DFT results

Q: What does r2SCAN+rVV10 give for tetragonal Fe7Ga (I4/mmm) (+3% biaxial strain in the (110) plane, other dimensions held)?
A: The calculated bandgap is 0.00 eV.

Q: What does hybrid DFT (HSE06) give for K2O (Pnma)?
A: The calculated bandgap is 3.69 eV.

Q: What does DFT (LDA) give for ZrNiAl-type LaPdSn (+4.5% uniaxial strain along [11-20])?
A: The calculated bandgap is 0.00 eV.

Task: estimate the HISS+SOC result for hexagonal Al3IrMg2 (P63/mmc).
Answer: calculated bandgap 0.00 eV

Q: What does rMGGAC give for tetragonal BeMg3N2O (P4/mmm)?
A: The calculated bandgap is 2.00 eV.

Task: estimate the hybrid DFT (HSE06) result for orthorhombic MgSTe3Zn3 (Pmm2).
Answer: calculated bandgap 1.92 eV

Q: What does hybrid DFT (HSE06) give for Ca2VO3 (Immm) (-0.8% uniaxial strain along [010])?
A: The calculated bandgap is 3.56 eV.

Q: What does DFT-PBEsol give for tetragonal AgCoCuTi (P4mm) (at 4 GPa)?
A: The calculated bandgap is 0.00 eV.

Task: estimate the DFT (r2SCAN) result for Zr2TiNb6 (Fmmm).
Answer: calculated bandgap 0.00 eV

Task: estimate the evGW@r2SCAN result for rhombohedral BaTiF6 (barium hexafluorotitanate) (R-3m) (+2.4% uniaxial strain along [11-20], other dimensions held).
Answer: calculated bandgap 10.85 eV

Task: estimate the DFT-PBEsol result for rhombohedral NiPt (R-3m) (+1% biaxial strain in the (11-20) plane).
Answer: calculated bandgap 0.00 eV
Experiment gives unstrained Pt0.5Ni0.5 (alloy, disordered fcc, Fm-3m) a band gap of 0 eV (a metal, no gap).

Q: What does r2SCAN+rVV10 give for Fe3CoNi2Zn2N2 (Fmmm)?
A: The calculated bandgap is 0.00 eV.

Q: What does r2SCAN-L give for rhombohedral CNNbTa (R3m)?
A: The calculated bandgap is 0.00 eV.

Task: estimate the M11-L result for RbLiCdSe2 (I-4m2).
Answer: calculated bandgap 2.35 eV

Q: What does N12 give for vacancy-ordered double perovskite cesium hafnium bromide (Fm-3m)?
A: The calculated bandgap is 3.33 eV.

Q: What does DFT (r2SCAN) give for orthorhombic Cu2GeS3 (copper germanium sulfide) (Cmc21)?
A: The calculated bandgap is 0.70 eV.
As measured, Cu2GeS3 (Cc) has a band gap of 1.59 eV (exciton photoluminescence).

Task: estimate the DFT (r2SCAN) result for AlB2-type ZrB2 (P6/mmm) (+4.5% shear strain between [11-20] and [1-100]).
Answer: calculated bandgap 0.00 eV

Task: estimate the r2SCAN+D4 result for orthorhombic CdMg2SSe2 (Imm2).
Answer: calculated bandgap 2.68 eV

Task: estimate the HISS result for L12 Ir3V.
Answer: calculated bandgap 0.00 eV

Q: What does hybrid DFT (HSE06) give for trigonal AlIn3N6Sc2 (P3m1)?
A: The calculated bandgap is 2.82 eV.

Task: estimate the sX-LDA result for tetragonal RhW (P4/mmm).
Answer: calculated bandgap 0.00 eV
Measurements on RhW (phase not stated) find a band gap of 0 eV (a metal, no gap).

Task: estimate the rVV10 result for cubic IrLaPdY (F-43m).
Answer: calculated bandgap 0.00 eV

Task: estimate the hybrid DFT (HSE06) result for monoclinic GaInO8V2 (C2/m).
Answer: calculated bandgap 4.87 eV

Task: estimate the AM05 result for monoclinic CaLiS3Y (C2/m).
Answer: calculated bandgap 1.48 eV

Task: estimate the DFT (r2SCAN) result for trigonal Au3RbTe2 (P-3m1).
Answer: calculated bandgap 1.74 eV

Task: estimate the HSEsol result for orthorhombic KNbS3 (Amm2).
Answer: calculated bandgap 0.41 eV

Task: estimate the hybrid DFT (HSE06) result for TiZrTaSe6 (P3m1) (-0.75% biaxial strain in the (0001) plane).
Answer: calculated bandgap 0.00 eV

Q: What does DFT (r2SCAN) give for rhombohedral CdS4TeZn4 (R3m)?
A: The calculated bandgap is 0.55 eV.

Task: estimate the LC-ωPBE result for La2S2Te (Immm).
Answer: calculated bandgap 7.36 eV

Task: estimate the SCAN result for cubic Lu2S7Zr2 (Fd-3m).
Answer: calculated bandgap 0.77 eV

Task: estimate the hybrid DFT (HSE06) result for orthorhombic ordered In0.2Ga0.8As (Imm2).
Answer: calculated bandgap 1.02 eV
In the lab, In0.2Ga0.8As (alloy, F-43m) shows a band gap of 1.13 eV (film, 300 K, direct, epitaxial single crystal on (100) GaAs, n = 1e17 to 1e18 cm-3, electroreflectance).

Q: What does DFT-PBEsol give for trigonal Mg3S7SeZn5 (P3m1)?
A: The calculated bandgap is 1.69 eV.